Calculated properties

According to DFT-LDA, a sheet of MnS2 [R-3m] (1 layer) has a net magnetic moment μ of 0.8 Bohr magnetons per atom.
At the HSE06 hybrid DFT level, Ni3ZnO7 [R-3] shows a calculated largest E_g near the Fermi energy of 2.768 eV and a calculated ε(lowest unoccupied) − ε(highest occupied) of 2.768 eV.
At the r2SCAN meta-GGA level, a film with its surfaces parallel to the (11-20) planes of Zr4GeC2As (about 8 Å thick, with hafnium in place of the outermost zirconium) shows a DOS near E_F (about ±0.2 eV) of 0.368 states/eV per atom.
According to r2SCAN+D4, the neutral Se vacancy (V_Se) in CuSeO4 [C2/c] (36-atom supercell) has a calculated largest E_g near the Fermi energy of 1.264 eV and a calculated ε(lowest unoccupied) − ε(highest occupied) of 0.154 eV.
According to rev-vdW-DF2, a (001)-oriented Nb2Pt3 surface [Immm] (21.2 Å thick) (remark: doubtful: it includes the strain energy of another functional's geometry) has a γ_surf of 2.8 J m⁻².
At the r2SCAN meta-GGA level, CuAl6 [R-3] shows a V/N of 15 A^3/atom.
At the DFT (PBEsol) level, Cd substituting for Fe in Cs2RbFeF6 [Fm-3m] (1 in 4) shows a cell spin magnetic moment of 14 μB and a largest atomic spin magnetic moment of 3.747 μB.
At the DFT (PBEsol) level, PbAgBi [Cmc2_1] shows a V/N of 27 A^3/atom.
According to HSE06 hybrid DFT, a (100)-oriented YCu4Zn2 surface [I4/mmm] (6.4 Å thick) has an E_vac − E_F of 4.0 eV.
At the WC level, a (100)-oriented V4Pd surface [Fmmm] (10.7 Å thick) shows an E_vac − E_F of 3.6 eV.
At the DFT (PBEsol) level, a neutral Pt vacancy (4-fold site) in La3Pt4Ge2Si2 [Immm] (33-atom cell) shows a DOS near E_F (about ±0.4 eV) of 0.646 states/eV per atom.
According to r2SCAN+SOC, a neutral Pt vacancy in Pt2Pd4B [Fddd] (28-atom cell, from the pure elements) (remark: doubtful: it includes the strain energy of another functional's geometry) has a ΔE_f of 1.3 eV.
According to r2SCAN meta-GGA, a neutral Sn-on-Te antisite (site 2 of 3) in Sn4GeTe5 [C2/m] (30-atom cell, from the pure elements) (remark: doubtful: the cells may differ in a second way, such as a distortion that only some of them made, so their differences needn't come from the stated change) has a ΔE_f of 1.2 eV.
At the HLE17 level, Zn2Cl3Br [Pmm2] shows a calculated largest E_g near the Fermi energy of 4.074 eV and a calculated ε(lowest unoccupied) − ε(highest occupied) of 4.074 eV.
At the vdW-DF-cx level, LaYAl2O6 [Imm2] shows a calculated electronic band gap of 4.1 eV.
At the HSE06 hybrid DFT level, a vanadium dopant on a Zr site in K2NiF4-type Ba2ZrO4 (site fraction 1/5) (remark: doubtful) shows a calculated largest E_g near the Fermi energy of 3.235 eV.
At the DFT (PBEsol) level, NbRh [Pmma] shows a V/N of 15 A^3/atom. Experiment gives NbRh (Pmma) a volume of 15.25 Å³/atom (diffraction).
According to r2SCAN meta-GGA, Cd substituting for Al (next to 6 Al and 6 Rh) in Rh2Al5 [P63/mmc] (1 in 20) has a substitutional energy of 1.9 eV.
According to SOGGA, a (101)-oriented MgSc4Al5 surface [P4/mmm] (6.2 Å thick) has an E_vac − E_F of 3.8 eV.
According to r2SCAN+D3(BJ)-ATM, a S dopant on an I site (S_I) (next to 3 Mg) in Mg2VI6 [P-1] (site fraction 1/24) has a substitutional energy of 1.1 eV.
At the PET-MAD-S 1.6 (machine-learned potential) level, the (0001) surface of NbGe2 [P6422] (9.0 Å film) shows a γ_surf of 1.8 J m⁻².
At the HSE06 hybrid DFT level, a (100)-oriented LaPdGe2Si surface [I4mm] (6.7 Å thick) (remark: doubtful: it includes the strain energy of another functional's geometry) shows a γ_surf of 0.9 J m⁻².
According to DFT (PBEsol), a (100)-oriented stannite Cu2CdGeS4 surface (13.6 Å thick) has an IP of 5.9 eV.
At the HISS level, a substitutional Re dopant (Re_Si) (site 2 of 3) in open-framework Si (Si24) [Cmcm] (site fraction 1/36) shows a calculated largest E_g near the Fermi energy of 0.964 eV, a calculated ε(lowest unoccupied) − ε(highest occupied) of 0.964 eV, a cell spin magnetic moment of 1 μB and a largest atomic spin magnetic moment of 0.741 μB. In experiments on undoped Si (open-framework Si24, Cmcm), the band gap is 1.3 eV (quasidirect).
According to HSE06 hybrid DFT, the (010) surface of Pt7Cu5 [C2/m] (12.1 Å film) (remark: doubtful: it includes the strain energy of another functional's geometry) has a γ_surf of 2.0 J m⁻².
According to PET-OMAD-S (machine-learned potential), a neutral N interstitial in Hf3ZrN2 [P-3m1] (36-atom cell, from the pure elements) has a ΔE_f of -3.7 eV.
According to DFT (PBEsol), a (010)-oriented Ba3NF3 surface [P2_1/m] (10.0 Å thick) has an IP of 2.3 eV.
At the DD-RSH-CAM level, a La dopant on a Ba site (La_Ba) in BaO [P4_2/mnm] (site fraction 1/16) shows a calculated largest E_g near the Fermi energy of 3.074 eV and a largest atomic spin magnetic moment of 0.014 μB. As measured, undoped BaO (rocksalt, Fm-3m) has a band gap of 4.0 eV.
At the BEEF-vdW level, Ti2NbRu3 [P4/mmm] shows a DOS near E_F (about ±0.2 eV) of 0.614 states/eV per atom.
According to HSE06 hybrid DFT, an Ir dopant on a Cu site (Ir_Cu) in auricupride (AuCu3) (site fraction 1/24) has a DOS near E_F (about ±0.4 eV) of 0.222 states/eV per atom.
According to PBEsol+SOC, a Ge dopant on an O site (Ge_O) (site 3 of 3) in CaV2O6 [C2/m] (site fraction 1/18) has a cell spin magnetic moment of 3.999 μB and a largest single-atom μ_orb (magnitude) of 0.024 μB.
At the DFT (PBEsol) level, a neutral Se-on-Te antisite (site 3 of 3) in Pt4S2Se3Te3 [Pm] (24-atom cell) shows a DOS near E_F (about ±0.4 eV) of 0.299 states/eV per atom.